Computed values

Q: What does r2SCAN+D4 give for rock-salt europium telluride?
A: The longitudinal speed of sound is 3.26 km/s, the transverse speed of sound is 1.98 km/s and the Debye temperature is 194 K.
Measurements on it find a Debye temperature of 134 K (NaCl type, diffraction, from X-ray Debye-Waller factors).

Q: What does optB88-vdW give for cubic potassium (#229)?
A: The longitudinal speed of sound is 2.46 km/s, the transverse speed of sound is 1.18 km/s and the Debye temperature is 89.8 K.
In experiments on it, the longitudinal speed of sound is 2600 m/s (bcc, 293 K), the transverse speed of sound is 1.22 km/s (293 K) and the Debye temperature is 100 K (approximate value).

Task: estimate the r2SCAN result for Ba (Im-3m).
Answer: longitudinal speed of sound 2.16 km/s, transverse speed of sound 1.30 km/s and Debye temperature 104 K
Measurements on it find a longitudinal speed of sound of 2.16 km/s, a transverse speed of sound of 1.28 km/s and a Debye temperature of 110 K (low temperature).

Task: estimate the revTPSS result for orthorhombic CaBi₂ (#63).
Answer: longitudinal speed of sound 2.91 km/s, transverse speed of sound 1.61 km/s and Debye temperature 170 K
In experiments on CaBi2 (Cmcm), the Debye temperature is 157 K (orthorhombic ZrSi2 type, single crystal, calorimetric, low-temperature specific heat in 500 Oe).

Q: What does MS2 give for ZB indium arsenide?
A: The longitudinal speed of sound is 4.08 km/s, the transverse speed of sound is 2.22 km/s and the Debye temperature is 239 K.
In the lab, it shows a longitudinal speed of sound of 4.28 km/s, a transverse speed of sound of 2.35 km/s and a Debye temperature of 249 K (bulk value).

Task: estimate the OFR2 result for rhombohedral Bi2Te3 (R-3m).
Answer: longitudinal speed of sound 2.36 km/s, transverse speed of sound 1.41 km/s and Debye temperature 135 K
As measured, it has a longitudinal speed of sound of 2600 m/s (bulk reference value), a transverse speed of sound of 1.55 km/s (polycrystal, 300 K, resonant ultrasound) and a Debye temperature of 155 K (calorimetric, low-temperature limit).

Q: What does r2SCAN+D3 give for AlB2-type TaB2 (P6/mmm)?
A: The longitudinal speed of sound is 7.01 km/s, the transverse speed of sound is 4.15 km/s and the Debye temperature is 655 K.
In experiments on it, the Debye temperature is 545 K.

Task: estimate the rev-vdW-DF2 result for tetragonal bismuth copper oxyselenide (#129).
Answer: longitudinal speed of sound 3.78 km/s, transverse speed of sound 1.93 km/s and Debye temperature 247 K
Experimentally, BiCuOSe (P4/nmm) has a longitudinal speed of sound of 3.29 km/s (polycrystal, 295 K, ultrasonic pulse-echo), a transverse speed of sound of 1900 m/s (298 K) and a Debye temperature of 243 K (polycrystal, from elastic constants, from ultrasonic speeds of sound).

Q: What does revPBE+D3 give for Nb₂CAs MAX phase?
A: The longitudinal speed of sound is 7.06 km/s, the transverse speed of sound is 4.05 km/s and the Debye temperature is 554 K.
As measured, it has a Debye temperature of 520 K (211 MAX phase, calorimetric).

Q: What does rVV10 give for hexagonal indium nitride?
A: The longitudinal speed of sound is 5.35 km/s, the transverse speed of sound is 2.81 km/s and the Debye temperature is 368 K.
When it is measured, the Debye temperature is 660 K (wurtzite, calorimetric, calorimetry).

Task: estimate the AM05 result for CaMn2O4 (Pbcm).
Answer: longitudinal speed of sound 6.35 km/s, transverse speed of sound 3.74 km/s and Debye temperature 554 K

Task: estimate the r2SCAN+rVV10 result for hexagonal Mn₃Sn (#194).
Answer: longitudinal speed of sound 4.26 km/s, transverse speed of sound 2.44 km/s and Debye temperature 318 K

Q: What does PBE give for cadmium chromium selenide spinel?
A: The longitudinal speed of sound is 4.25 km/s, the transverse speed of sound is 2.14 km/s and the Debye temperature is 250 K.
When CdCr2Se4 (Fd-3m) is measured, the Debye temperature is 237 K (polycrystal, calorimetric, low-temperature heat capacity).

Q: What does vdW-DF3-opt2 give for cubic palladium (#225)?
A: The longitudinal speed of sound is 4.57 km/s, the transverse speed of sound is 2.01 km/s and the Debye temperature is 271 K.
Measurements on it find a longitudinal speed of sound of 4540 m/s (fcc, 293 K), a transverse speed of sound of 2.005 km/s (cubic, 0 K) and a Debye temperature of 274 K (low-temperature value).

Q: What does vdW-DF2 give for rhombohedral nickel orthotellurate (#146)?
A: The longitudinal speed of sound is 6.25 km/s, the transverse speed of sound is 3.32 km/s and the Debye temperature is 490 K.

Task: estimate the rev-vdW-DF2 result for alunite (KAl₃(SO₄)₂(OH)₆).
Answer: longitudinal speed of sound 6.94 km/s, transverse speed of sound 4.34 km/s and Debye temperature 663 K

Q: What does r2SCAN give for filled skutterudite CaFe₄Sb₁₂?
A: The longitudinal speed of sound is 4.46 km/s, the transverse speed of sound is 2.72 km/s and the Debye temperature is 313 K.

Task: estimate the r2SCAN+D3 result for rhombohedral boron subphosphide (#166).
Answer: longitudinal speed of sound 13.6 km/s, transverse speed of sound 8.84 km/s and Debye temperature 1406 K
In experiments on it, the Debye temperature is 1160 K (boron carbide type, from elastic constants, sound velocities).

Task: estimate the PBE+D3 result for Au (Fm-3m).
Answer: longitudinal speed of sound 3.22 km/s, transverse speed of sound 1.14 km/s and Debye temperature 148 K
Measurements on Au (Fm-3m) find a longitudinal speed of sound of 3.24 km/s (polycrystal, 295 K), a transverse speed of sound of 1.2 km/s (polycrystal, 295 K) and a Debye temperature of 165 K (low-temperature value).

Q: What does LAK give for fluorite cadmium fluoride (#225)?
A: The longitudinal speed of sound is 5.17 km/s, the transverse speed of sound is 2.47 km/s and the Debye temperature is 344 K.
Measurements on it find a longitudinal speed of sound of 4.838 km/s (fluorite, 295 K, Hill average of single-crystal constants, ultrasonic pulse), a transverse speed of sound of 2.26 km/s (fluorite, 295 K, Hill average of single-crystal constants, ultrasonic pulse) and a Debye temperature of 317 K (CaF2 type, 298 K, diffraction, X-ray Debye-Waller factors).

Q: What does rVV10 give for fcc Ir (Fm-3m)?
A: The longitudinal speed of sound is 5.28 km/s, the transverse speed of sound is 3.10 km/s and the Debye temperature is 413 K.
Measurements on it find a longitudinal speed of sound of 5.38 km/s (298 K), a transverse speed of sound of 3050 m/s (fcc) and a Debye temperature of 425 K (A1).

Task: estimate the vdW-DF2 result for monoclinic copper germanium sulfide.
Answer: longitudinal speed of sound 4.82 km/s, transverse speed of sound 2.62 km/s and Debye temperature 312 K
As measured, Cu2GeS3 (Cc) has a longitudinal speed of sound of 5.66 km/s (298 K, ultrasonic) and a Debye temperature of 254 K (300 K).

Task: estimate the optB88-vdW result for CdI2-type hafnium ditelluride.
Answer: longitudinal speed of sound 2.61 km/s, transverse speed of sound 1.59 km/s and Debye temperature 161 K

Q: What does r2SCAN+D4 give for hexagonal BaSn₅ (#191)?
A: The longitudinal speed of sound is 3.02 km/s, the transverse speed of sound is 1.52 km/s and the Debye temperature is 159 K.
When it is measured, the Debye temperature is 182 K (roughly, from the low-temperature heat capacity, on a single crystal).